- scandium aluminum nitride Sc5Al3N8 [P4mm, no. 99]: HSE06 hybrid DFT calculated VBM–CBM gap 1.3 eV
- CaAuGa6 [P4/mmm]: MS1 density of states within about 0.2 eV of the Fermi energy 0.250 states/eV per atom
- Zr-Pd-In compound Zr2PdIn [P4/mmm, no. 123]: DFT (PBEsol) room-temperature resistivity 25 μΩ-cm
- AlInGa2As3Sb [Amm2, no. 38], +3% biaxial strain in the (001) plane: HISS+SOC calculated VBM–CBM gap 0.5 eV
- AlAsO4 (aluminium arsenate) [I4_1/amd, no. 141]: r2SCAN+D4 (remark: doubtful) hole effective mass (harmonic mean over directions) 1.570 m_0
- barium magnesium antimonide BaMgSb [I4/mmm, no. 139]: HSE06 hybrid DFT formation energy per atom -0.9 eV/atom
- Ca2Sn3O8 [C2/m], +2% uniaxial strain along [010]: DFT (PBEsol) wavenumber of the lowest-lying optical phonon at the Brillouin zone centre (negative if imaginary) 115.9 1/cm, average high-frequency dielectric constant 3.782, orientationally averaged refractive index in the long-wavelength limit 1.945
- RbSnInBr4Cl2 [C2, no. 5]: evGW0@r2SCAN calculated VBM–CBM gap 4.3 eV
- Nb-Pd-Al compound NbPdAl [I4mm, no. 107]: DFT (PBEsol) (remark: without LO-TO splitting) top zone-centre optical mode 346 1/cm
- TiAuZn2 [P4/mmm]: BLYP wavenumber of the lowest-lying optical phonon at the Brillouin zone centre (negative if imaginary) 92.30 1/cm
- Sr4CdHgP2As2 [Pm, no. 6]: r2SCAN meta-GGA calculated VBM–CBM gap 0.5 eV
- C2Ge7Si3 [P3m1, no. 156]: r2SCAN meta-GGA density 4.660 g/cc, mean nearest-neighbor separation 2.212 angstrom, cell length a 3.695 angstrom, c-axis lattice parameter 18.59 angstrom, average C-site bond length (4 nearest neighbors) 2.160 angstrom
- CdGaAlSTe3 [P1]: r2SCAN meta-GGA hole effective mass (harmonic mean over directions) 0.413 m_0, highest zone-center phonon frequency of the computed cell 403.8 1/cm
- rubidium gold bromide Rb2AuBr [Fm-3m, no. 225]: DFT (PBEsol) hole effective mass (harmonic mean over directions) 0.907 m_0, VRH shear modulus G 9.77 GPa, isotropic Young's modulus in the Voigt–Reuss–Hill (VRH) scheme 24.36 GPa, single-crystal elastic constant C11 31.73 GPa, single-crystal elastic constant C12 8.19 GPa
- lithium lanthanum bismuth telluride Li2LaBiTe4 [P2/m, no. 10], on the lattice of Li2YBiTe4: r2SCAN meta-GGA wavenumber of the lowest-lying optical phonon at the Brillouin zone centre (negative if imaginary) 33.28 1/cm, average high-frequency dielectric constant 10.52, orientationally averaged refractive index in the long-wavelength limit 3.243
- InGa5Sb3As3 [P3m1, no. 156]: DFT (PBEsol) incompressibility 56 GPa
- niobium nickel silicide NbNi6Si [P-6m2, no. 187], on the lattice of NbNi6Ga: r2SCAN meta-GGA density of states within about 0.2 eV of the Fermi energy 0.405 states/eV per atom
- Au-Pt compound Au3Pt [I4/mmm, no. 139]: HSE06 hybrid DFT formation energy per atom 0.0 eV/atom
- Ba-Ca-Bi compound Ba2CaBi2 [P-3m1, no. 164]: HISS m_e* 0.13 m_0
- Ag2CdGeSe2S2 [P1]: r2SCAN meta-GGA (remark: without LO-TO splitting) top zone-centre optical mode 356 1/cm
- Rb2CsKAg4S4 [C2/m, no. 12]: r2SCAN+SOC atomic volume 27 Å3/atom
- magnesium tungsten nitride MgWN2 [P6_3mc, no. 186]: r2SCAN meta-GGA (remark: without LO-TO splitting) top zone-centre optical mode 882 1/cm
- Ti-Mn-Ga compound TiMnGa [I4mm, no. 107]: PET-OMat-S (machine-learned potential) VRH shear modulus G 72.41 GPa, isotropic Young's modulus in the Voigt–Reuss–Hill (VRH) scheme 187.2 GPa, single-crystal elastic constant C11 231.7 GPa, single-crystal elastic constant C12 122.2 GPa, single-crystal elastic constant C13 111.5 GPa, single-crystal elastic constant C33 206.3 GPa
- Li2PdF3Cl [Amm2, no. 38]: r2SCAN+D3(BJ)-ATM (remark: doubtful) m_e* 0.88 m_0
- Ta3MoO6 [R3]: DFT (PBEsol) atomic volume 11 Å3/atom
- PH4Br (phosphonium bromide) [P4/nmm, no. 129], +1.5% shear strain between [100] and [001]: MACE-MPA-0+D3(BJ) (machine-learned potential) strain energy E_s 0.176 meV atom⁻¹, shear stress τ 0.282 GPa
- TiMoSi2 [Pmm2]: HSE06 hybrid DFT (remark: doubtful: it includes the strain energy of another functional's geometry) formation energy per atom -0.4 eV/atom
- W3Mo3Al2 [R32]: mBEEF calculated VBM–CBM gap 0.0 eV
- marcasite-type ruthenium dinitride: HSEsol calculated VBM–CBM gap 0.0 eV
- MnGeO3 (manganese metagermanate) [Pmma, no. 51]: r2SCAN+rVV10 (remark: not the ground state) atomic volume 12 Å3/atom [lab value: MnGeO3 (Pbca): volume 12.07 Å³/atom (diffraction)]
- cadmium zinc oxide CdZn3O4 [Amm2, no. 38]: PBEsol+D3(BJ) m_e* 0.11 m_0
- ScAsS3Se [P1]: r2SCAN meta-GGA formation energy per atom -0.8 eV/atom